Calculations on gallium antimonide (I-4m2) with PET-MAD-S 1.6 (machine-learned potential) yield a shear modulus (Hill average) of 29.00 GPa, a Young's modulus (Hill average) of 74.70 GPa, an energy relative to the wurtzite structure of 288.2 meV/atom, a Poisson's ratio (Hill average) of 0.288, a longitudinal speed of sound in a polycrystal of 3.790 km/s and a transverse speed of sound in a polycrystal of 2.068 km/s. Measurements on GaSb (F-43m) find a Poisson's ratio of 0.248 (isotropic average of measured elastic constants), a longitudinal speed of sound of 4.26 km/s (298 K) and a transverse speed of sound of 2.52 km/s. Measurements on GaSb (phase not stated) find a shear modulus of 34.2 GPa (isotropic average). Measurements on GaSb (zincblende, F-43m) find a Young's modulus of 88 GPa (isotropic polycrystal average).
Calculations on Sr2PtGe (R3m) with MACE-MPA-0 (machine-learned potential) yield a shear modulus (Hill average) of 11.64 GPa, a Young's modulus (Hill average) of 30.50 GPa, an elastic constant C11 of 62.91 GPa, an elastic constant C12 of 24.75 GPa, an elastic constant C13 of 13.09 GPa and an elastic constant C33 of 31.58 GPa.
With PET-OMat-S (machine-learned potential), we obtain for CoNi2CuSn4 (P3m1) a shear modulus (Hill average) of 37.41 GPa, a Young's modulus (Hill average) of 100.1 GPa, an elastic constant C11 of 139.4 GPa, an elastic constant C12 of 95.66 GPa, an elastic constant C13 of 73.98 GPa and an elastic constant C33 of 164.1 GPa.
With HSE06, we obtain for MgIn2 (I4/mmm) (remark: doubtful: the k-mesh, or the interpolation on it, may be too coarse) a shear modulus (Hill average) of 8.27 GPa, a Young's modulus (Hill average) of 23.24 GPa, an elastic constant C11 of 72.59 GPa, an elastic constant C12 of 19.05 GPa, an elastic constant C13 of 29.18 GPa and an elastic constant C33 of 64.51 GPa.
Calculations on ordered Mg0.8Zn0.2Se0.2Te0.8 (I-4m2) with PET-OMAD-S (machine-learned potential) yield a shear modulus (Hill average) of 12.71 GPa, a Young's modulus (Hill average) of 34.36 GPa, an elastic constant C11 of 60.67 GPa, an elastic constant C12 of 22.37 GPa, an elastic constant C13 of 33.10 GPa and an elastic constant C33 of 48.59 GPa.
Calculations on CuSnZn2O4 (Pmm2) with MACE-MPA-0 (machine-learned potential) yield a shear modulus (Hill average) of 14.19 GPa, a Young's modulus (Hill average) of 39.70 GPa, a Poisson's ratio (Hill average) of 0.399, a longitudinal speed of sound in a polycrystal of 3.971 km/s, a transverse speed of sound in a polycrystal of 1.628 km/s and an elastic Debye temperature of 224.4 K.
With SevenNet-l3i5 (machine-learned potential), we obtain for MnNi2Co (I4/mmm) a shear modulus (Hill average) of 72.34 GPa, a Young's modulus (Hill average) of 191.4 GPa, an elastic constant C11 of 229.2 GPa, an elastic constant C12 of 135.1 GPa, an elastic constant C13 of 168.0 GPa and an elastic constant C33 of 229.8 GPa.
Calculations on Li2YbGdF8 (I-4) with SevenNet-0 (machine-learned potential) yield a shear modulus (Hill average) of 23.48 GPa, a Young's modulus (Hill average) of 63.58 GPa, an elastic constant C11 of 103.9 GPa, an elastic constant C12 of 55.45 GPa, an elastic constant C13 of 56.80 GPa and an elastic constant C33 of 108.0 GPa.
With vdW-DF3-opt1, we obtain for chromium diarsenide (P-6m2) a shear modulus (Hill average) of 50.74 GPa, a Young's modulus (Hill average) of 131.2 GPa, an elastic constant C11 of 142.2 GPa, an elastic constant C12 of 75.36 GPa, an elastic constant C13 of 62.56 GPa and an elastic constant C33 of 305.8 GPa.
With PET-OMat-S (machine-learned potential), we obtain for ordered Zn0.75Hg0.25Se0.5Te0.5 (Amm2) a shear modulus (Hill average) of 19.93 GPa, a Young's modulus (Hill average) of 52.05 GPa, a Poisson's ratio (Hill average) of 0.306, a longitudinal speed of sound in a polycrystal of 3.463 km/s, a transverse speed of sound in a polycrystal of 1.831 km/s and an elastic Debye temperature of 200.0 K.
With SevenNet-l3i5 (machine-learned potential), we obtain for Hf3Pt (Pm-3n) (in the Ti3Pt lattice) a shear modulus (Hill average) of 76.32 GPa, a Young's modulus (Hill average) of 215.4 GPa, an elastic constant C11 of 558.4 GPa, an elastic constant C12 of 325.9 GPa, an elastic constant C44 of 57.22 GPa and a Poisson's ratio (Hill average) of 0.411.
With PET-OMat-S (machine-learned potential), we obtain for V3Cr2Al (P4/mmm) a shear modulus (Hill average) of 54.96 GPa, a Young's modulus (Hill average) of 149.4 GPa, an elastic constant C11 of 297.1 GPa, an elastic constant C12 of 116.5 GPa, an elastic constant C13 of 129.8 GPa and an elastic constant C33 of 249.2 GPa.
With SevenNet-l3i5 (machine-learned potential), we obtain for La2InTe (R-3m) (remark: doubtful: it relaxed to a cell whose proportions differ from the given one's by over 8%) a shear modulus (Hill average) of 17.98 GPa, a Young's modulus (Hill average) of 46.34 GPa, an elastic constant C11 of 56.22 GPa, an elastic constant C12 of 17.13 GPa, an elastic constant C13 of 32.60 GPa and an elastic constant C33 of 55.32 GPa.
Calculations on CsMnFeO6 (P-31m) with PET-OMat-S (machine-learned potential) (remark: not the ground state) yield a shear modulus (Hill average) of 13.26 GPa, a Young's modulus (Hill average) of 35.95 GPa, an elastic constant C11 of 82.71 GPa, an elastic constant C12 of 53.74 GPa, an elastic constant C13 of 21.45 GPa and an elastic constant C33 of 46.82 GPa.
With MACE-MPA-0 (machine-learned potential), we obtain for Ba4Ga3Ge (Pmm2) a shear modulus (Hill average) of 10.13 GPa, a Young's modulus (Hill average) of 26.62 GPa, a Poisson's ratio (Hill average) of 0.314, a longitudinal speed of sound in a polycrystal of 2.765 km/s, a transverse speed of sound in a polycrystal of 1.440 km/s and an elastic Debye temperature of 146.2 K.
Calculations on PbHg3S4 (P-43m) with MACE-MPA-0 (machine-learned potential) yield a shear modulus (Hill average) of 2.97 GPa, a Young's modulus (Hill average) of 8.69 GPa, an elastic constant C11 of 46.12 GPa, an elastic constant C12 of 35.20 GPa, an elastic constant C44 of 1.93 GPa and a Poisson's ratio (Hill average) of 0.463.